Simulation summary

According to r2SCAN, MgCd3S2Se2 (space group R3m) has a computed smallest valence-to-conduction band gap at the same k-point of 1.371 eV. At the TASK level, monoclinic Bi2I2STe (space group Pm) shows a computed smallest valence-to-conduction band gap at the same k-point of 2.509 eV. At the HSE06 level, orthorhombic AsSr (space group Immm) shows a computed smallest valence-to-conduction band gap at the same k-point of 1.202 eV. According to PBEsol, the (11-20) face of rhombohedral AlCuF6 (space group R-3) (4.8 Å thick film) has a computed smallest valence-to-conduction band gap at the same k-point of 0.770 eV. According to rVV10, a nanosheet of monoclinic Hf3S2Se3Te (space group Cm) (2-layer slab) has a computed smallest valence-to-conduction band gap at the same k-point of 0.346 eV. According to MS2, trigonal HfSe6Sn2 (space group P-31m) has a computed smallest valence-to-conduction band gap at the same k-point of 0.817 eV. According to HISS, NaTaN2 (space group I-42d) has a computed smallest valence-to-conduction band gap at the same k-point of 4.351 eV. According to HISS, monoclinic AuBr3K (space group C2/m) has a computed smallest valence-to-conduction band gap at the same k-point of 1.544 eV. At the HSE06 level, the (100) face of tetragonal Mg5Se4Te (space group I-4m2) (4.3 Å thick film) shows a computed smallest valence-to-conduction band gap at the same k-point of 3.259 eV. According to HSE06, 2H delafossite AgAlO2 has a computed smallest valence-to-conduction band gap at the same k-point of 4.180 eV. At the HLE16 level, a nanosheet of 16H polytype of CdI2 (space group P6_3mc) (thickness 1 layer) shows a computed smallest valence-to-conduction band gap at the same k-point of 3.463 eV. In experiments on CdI2 (4-layer polytype, P-3m1), the smallest direct gap is 3.6 eV (film, 150 nm, 295 K, optical absorption). At the HSE03 level, the (001) face of foordite (Nb2O6Sn) (5.6 Å thick film) (remark: doubtful: the cells may differ in a second way, such as a distortion that only some of them made, so their differences needn't come from the stated change) shows a computed smallest valence-to-conduction band gap at the same k-point of 4.008 eV. According to HSE12, the (11-20) face of rhombohedral AlAs3In4Sb2 (space group R3m) (4.4 Å thick film) has a computed smallest valence-to-conduction band gap at the same k-point of 2.397 eV. At the HSE06 level, the (100) face of orthorhombic AuPSr (space group Immm) (8.6 Å thick film) shows a computed smallest valence-to-conduction band gap at the same k-point of 0.822 eV. According to rev-vdW-DF2, a nanosheet of hexagonal GaInS2 (space group P6_3mc) (2-layer slab) has a computed smallest valence-to-conduction band gap at the same k-point of 1.416 eV. At the HISS+SOC level, the (010) surface of Rb2CdSbH (space group P21/m) (4.7 Å film) shows a computed smallest valence-to-conduction band gap at the same k-point of 1.782 eV.